Simulation summary

Task: estimate the SCC-DFTB (tight binding) result for 4H-Ag (P6_3/mmc, No. 194).
Answer: atomic volume 19.3 Å3/atom
When it is measured, the volume is 18.04 Å³/atom (diffraction).

Task: estimate the PBEsol result for B1 LaN.
Answer: atomic volume 18.1 Å3/atom
When LaN (Fm-3m) is measured, the volume is 18.62 Å³/atom (diffraction).

Task: estimate the MS0 result for Pb4SbAsBr2 (I-4m2) (+4.5% biaxial strain in the (001) plane).
Answer: atomic volume 34.6 Å3/atom

Task: estimate the r2SCAN result for trigonal Fr2KI3 (P-3m1, No. 164) (P-3m1-ordered, unlike-pair fraction 17%).
Answer: atomic volume 56.0 Å3/atom

Task: estimate the PET-MAD-S 1.6 (machine-learned potential) result for rhombohedral IrCu5 (R32, No. 155) (-1.5% (10-10) biaxial strain).
Answer: atomic volume 11.9 Å3/atom

Task: estimate the r2SCAN result for WMo2Ni2 (I4mm) (-1.6% uniaxial strain along [001]).
Answer: atomic volume 13.5 Å3/atom

Task: estimate the rVV10 result for triclinic C4N5Se3 (P-1, No. 2) (+2% (001) biaxial strain).
Answer: atomic volume 15.0 Å3/atom

Task: estimate the r2SCAN result for La3TiAl2O9 (P-3m1).
Answer: atomic volume 11.3 Å3/atom